| Formula | Symmetry | Case | lab value | Functional | Remark | Result |
|---|---|---|---|---|---|---|
| Co | Im-3m | - | saturation moment per atom 1.41 μB (bcc) | WC | - | net magnetic moment μ 1.72 μ_B/atom |
| anatase (TiO<sub>2</sub>) | - | +1.6% (100) biaxial strain | unstrained TiO2 (I41/amd): volume 11.35 Å³/atom (298 K, diffraction) | GFN1-xTB (tight binding) | - | average volume per atom 10.3 Å³ per atom |
| orthorhombic Ta<sub>3</sub>W<sub>2</sub>N<sub>5</sub> | Amm2 | - | - | optB88-vdW | - | density of states within about 0.2 eV of the Fermi energy 0.364 states/eV per atom |
| orthorhombic CuNi<sub>3</sub>Ag<sub>2</sub>Sn<sub>2</sub> | Pmm2 | - | - | PBEsol | doubtful: it relaxed to a cell whose proportions differ from the given one's by over 8% | density of states within about 0.2 eV of the Fermi energy 0.495 states/eV per atom |